DFT results

r2SCAN+D3(BJ)-ATM gives CdSbSe₂Cl (space group C2/m) an atomic volume of 26.4 Å^3/atom.
rev-vdW-DF2 gives SnI₂O₃S₂ (space group P3₁21) an atomic volume of 25.6 Å^3/atom.
PET-OMat-S+D3(BJ) (machine-learned potential) predicts that SO₃ (space group P2₁/c) (+2% equibiaxial strain in (001)) has an atomic volume of 14.0 Å^3/atom. Experimentally, unstrained SO3 (P21/c) has a volume of 13.78 Å³/atom (diffraction).
r2SCAN+rVV10 predicts that W₃B₄ (space group Immm) has an atomic volume of 9.6 Å^3/atom.
GGA-PBEsol gives Rh₂Ni₃ (space group Immm) (+0.75% equibiaxial strain in (001)) an atomic volume of 11.8 Å^3/atom.
GGA-PBEsol gives Mg₂ScPd₉ (space group R3̄m) an atomic volume of 16.6 Å^3/atom.
r2SCAN+rVV10 predicts that PtZrMoSe6 (space group P3m1) has an atomic volume of 22.5 Å^3/atom.
DFT-LDA gives Y₂GeBr₂ (space group P3̄m1) an atomic volume of 26.9 Å^3/atom.
revTPSS gives NaF5 (space group I41/amd) an atomic volume of 13.4 Å^3/atom.
rVV10 gives C₅H₆N₂O₅ (space group P1̄) (-2.4% equibiaxial strain in (001)) an atomic volume of 8.9 Å^3/atom. Experiment gives unstrained C5H6N2O5 (P-1) a volume of 9.51 Å³/atom (298 K, diffraction).
r²SCAN predicts that ZnN₆ (space group C2) (+0.8% equibiaxial strain in (010)) has an atomic volume of 14.1 Å^3/atom.
r²SCAN gives In8As7Sb (space group P-4m2) (+2.4% biaxial strain in the (001) plane) an atomic volume of 29.9 Å^3/atom.
r2SCAN+D3(BJ) gives Sn₂S₃Se (space group C2/m) (+2% equibiaxial strain in (001)) an atomic volume of 24.8 Å^3/atom.
r²SCAN predicts that Ga₃Sc₂In₂N₇ (space group I4/mmm) has an atomic volume of 11.1 Å^3/atom.
MACE-MPA-0 (machine-learned potential) gives LuZrNO2 (space group Imma) an atomic volume of 13.2 Å^3/atom.
r2SCAN+D3(BJ) predicts that Sb₂Te₃ (space group R3̄m) (+0.75% equibiaxial strain in (101̄0)) has an atomic volume of 31.7 Å^3/atom.